Calculated properties

compound & symmetry & system & measured & theory & result \\
\hline
SrCa(O2)2 & C2 & - & - & HSE06 & HSE06 lattice thermal conductivity in the a direction at 300 K from the phonon BTE 5.55 W/m·K; lattice thermal conductivity along the b axis at 300 K from the Boltzmann transport equation with HSE06 5.34 W/m·K; component of the lattice thermal conductivity tensor along c at 300 K (DFT-HSE06, BTE) 4.64 W/m·K; phonon mean free path at 50% cumulative lattice thermal conductivity at 300 K (BTE, HSE06) 17.6 nm; average isotopically pure lattice thermal conductivity at 300 K (BTE, HSE06) 5.27 W/m·K; HSE06-BTE ratio of four-phonon to total scattering for heat-conducting modes at T = 300 K 10.6 % \\
CaV2O6 & C2/m & - & - & r²SCAN & crystal density 3.57 g/cm^3; energy relative to the most stable decomposition products 7 meV atom⁻¹; E_coh 5.97 eV atom⁻¹ \\
Tl3TeO6 & #146 & - & - & r²SCAN & crystal density 8.52 g/cm^3; energy relative to the most stable decomposition products 111 meV atom⁻¹; E_coh 3.40 eV atom⁻¹ \\
Sr6PbFe4O10Br4Cl2 & #25 & - & - & r2SCAN+U & bulk elastic modulus 45 GPa \\
FeSn2SbO8 & #3 & - & - & r2SCAN+U & E_f -1.81 eV atom⁻¹ \\
La2ThSi6CN10 & #35 & - & - & first-order quasi-harmonic phonons in HSE06 (with r2SCAN's k-mesh correction) & HSE06 equilibrium volume at 300 K with phonon contributions 12.72 Å³/atom; fraction of the positive contribution to thermal expansion canceled by modes with negative Grüneisen parameters at 300 K (HSE06) 2 % \\
tungsten sulfoselenide & #164 & - & - & r2SCAN+D4 & V/N 19.8 Å³/atom \\
KMoO3 & #221 & compare: mixture & - & LDA & DFT-LDA atomic volume 11.61 Å³/atom; LDA formation energy -2.433 eV atom⁻¹; maximum atomic moment m_max within the LDA 0.00 μB \\
Zr3S4 & #65 & - & - & r²SCAN & Ep,mid/Ep,max of the three principal plasma energies 0.81; α_sol (flat surface) 37 %; light transmittance τv of a layer of thickness 10 nm under daylight illumination 65 %; −ε′/ε″ (633 nm) 1.44; reflectivity at 633 nm 69 %; reflectance contrast between polarisations at 633 nm 5 points \\
Cs2InHfV3O12 & #198 & - & - & r2SCAN+U & crystal density 4.75 g/cm^3; energy relative to the most stable decomposition products -37 meV atom⁻¹ \\
cubic Sc2O3 & Ia-3 & temperature: 300 & thermal conductivity = 17 W/(m K) (bixbyite, 298 K) & Boltzmann equation in PBEsol & PBEsol-BTE ⟨κ_lat⟩ at 300 K 13.19 W/m·K; smallest principal value of the PBEsol BTE lattice thermal conductivity tensor at 300 K 13.19 W/m·K; max/min anisotropy ratio of κ_lat at 300 K from Boltzmann transport calculations using the PBEsol functional 1.00; average fractional linewidth Γ/ω at T = 300 K from the phonon BTE with PBEsol force constants 1.20 %; coherence fraction κC/κL at 300 K (PBEsol, BTE) 9.00 % \\
MgPtO3 & #14 & - & - & r²SCAN & V/N 10.3 Å³/atom \\
CoBO3 & #163 & - & - & HSE06 & calculated band gap 3.43 eV \\
iridium ditelluride & #12 & - & IrTe2 (C2): volume = 23.77 Å³/atom (100 K, diffraction) & vdW-DF-cx & V/N 23.8 Å³/atom \\
ZnGa2SnP4 & #82 & - & - & HSE06+D3 & calculated band gap 1.91 eV \\
Ni3O4 & #65 & - & - & r2SCAN+U & shear modulus G 89 GPa; modulus of elasticity in tension 226 GPa \\
BeNiO2 & #43 & - & - & r2SCAN+U & bulk elastic modulus 172 GPa \\
BiSc2O2 & #139 & - & - & Meep, on r2SCAN & wire-grid polarizer extinction ratio at 365 nm 23.4 dB; wire-grid polarizer transmittance at 365 nm 67 % \\
TaW2B & #141 & - & - & r²SCAN & V/N 13.6 Å³/atom \\
A15 W3Si & - & - & - & r²SCAN & bulk elastic modulus 298 GPa \\
HfSnO4 & #14 & - & - & r²SCAN & V/N 12.1 Å³/atom \\
Co2Al4O9 & #165 & - & - & GW (G₀W₀@r2SCAN) & calculated band gap 3.05 eV \\
CdGa2SiN4 & #148 & gap: HSE06 & - & the Bethe-Salpeter equation (on r2SCAN's bands, from HSE06's gap) & first bright exciton energy (based on the HSE06 gap) 2.90 eV \\
NbO2Br & Pnma & - & - & r2SCAN+rVV10 & V/N 17.3 Å³/atom \\
BeBPS & Pmm2 & - & - & HSE06 & V/N 13.0 Å³/atom \\
ordered In0.5Ga0.5S & #186 & - & - & r2SCAN+rVV10 & crystal density 4.32 g/cm^3; energy relative to the most stable decomposition products 43 meV atom⁻¹; E_coh 3.66 eV atom⁻¹ \\
rock salt scandium arsenide & - & - & - & r2SCAN, with independent particles & Im(ñ) of the film at 365 nm 2.16; real part of the film's complex refractive index at 365 nm 2.92 \\
Ag3TaTe4 & P-43m & temperature: 600, bands: hse06, carriers: electrons, doping: 19 & - & AMSET without the carriers' screening of phonons (r2SCAN's bands fitted to HSE06's, with spin-orbit coupling) & μe (AMSET, 600 K) 13 cm² V⁻¹ s⁻¹; second-best-axis μn at 600 K computed with AMSET 13 cm² V⁻¹ s⁻¹; relative contribution of polar optical phonons to electron scattering in the pure crystal at 600 K 75 %; Fröhlich scattering rate for electrons in the pristine material at 600 K 67.0 per ps; AMSET-calculated mobility at 600 K for an electron concentration of 10¹⁹ cm⁻³ 9 cm² V⁻¹ s⁻¹; electrical conductivity at an electron concentration of 10¹⁹ cm⁻³ and 600 K (AMSET) 14 S/cm \\
AlSbSiO5 & #15 & - & - & HSE06+D3 & net magnetic moment μ 0.00 μB per atom \\
SrCuZn2 & #63 & - & - & r²SCAN & crystal density 5.65 g/cm^3; energy relative to the most stable decomposition products 2 meV atom⁻¹; E_coh 2.37 eV atom⁻¹; total density of states (TDOS) at EF 0.46 per eV per atom \\
BaIr2BeB & #107 & - & - & r2SCAN, with independent particles & Im(ñ) of the film at 248 nm 1.49; real part of the film's complex refractive index at 248 nm 2.10 \\
LuSc2N2 & #164 & - & - & r2SCAN+D4 & crystal density 6.57 g/cm^3; energy relative to the most stable decomposition products 71 meV atom⁻¹; total density of states (TDOS) at EF 0.30 per eV per atom \\